Within DFT (r2SCAN), Ca1 Mg3 Se4 [Cm, No. 8] is found to have a computed VBM–CBM gap of 3.19 eV. Ba1 Mg1 Si3 [I-4m2, No. 119] was studied in WC, where its computed VBM–CBM gap equals 0.00 eV. Within HSE06@PBE, Nowotny–Juza lithium zinc nitride is found to have a computed VBM–CBM gap of 1.92 eV. Experiment gives it a band gap of 1.91 eV (at an unstated temperature). Within hybrid DFT (HSE06), TiTa3C2P2 [P3m1] is found to have a computed VBM–CBM gap of 0.00 eV. Ge3 Pb4 Si1 [P3m1, No. 156] ((10-10) in-plane biaxial strain of -2.25%, no out-of-plane cell relaxation) was studied in hybrid DFT (HSE06), where its computed VBM–CBM gap equals 0.00 eV. Within hybrid DFT (HSE06), TaVPt2 [Fmmm] is found to have a computed VBM–CBM gap of 0.00 eV. Within rSCAN, MgWRu2 [P4/mmm] is found to have a computed VBM–CBM gap of 0.00 eV. Within HISS, Ag1 La2 Y1 [I-4m2, No. 119] (in the unit cell of MgLa2Y) is found to have a computed VBM–CBM gap of 0.00 eV.